Computed values

orthorhombic AlCr2Fe (Pmmm), under biaxial strain of -2.4% in the (001) plane; GGA-PBEsol; magnetization M 0.00 Bohr magnetons per atom
face-centered cubic iridium, -2.25% uniaxial deformation along [111]; r2SCAN+D3(BJ); D(E) averaged from about 0.2 eV below to about 0.2 eV above E_F 0.861 states/eV per atom; ⟨v_F⟩ 8.278 10⁵ m/s; orientationally averaged unscreened plasma frequency 10.99 eV; basal-plane Drude plasma energy ħω_p 10.99 eV; Drude ħω_p (c-axis component) 10.98 eV; ρ × λ (directional average) 3.694 10⁻¹⁶ Ω m² [experiment: Ir (Fm-3m): product of resistivity and mean free path = 3.8 10⁻¹⁶ Ω m² (film, 295 K, by Fuchs' model, Fuchs-Sondheimer fit of resistivity against thickness)]
rhombohedral K2O6SnTe (R3); r²SCAN; average volume per atom 15.5 A^3/atom
theta-Al2Cu (I4/mcm); PET-OMAD-S (machine-learned potential); average volume per atom 14.5 A^3/atom [experiment: volume = 14.96 Å³/atom (diffraction)]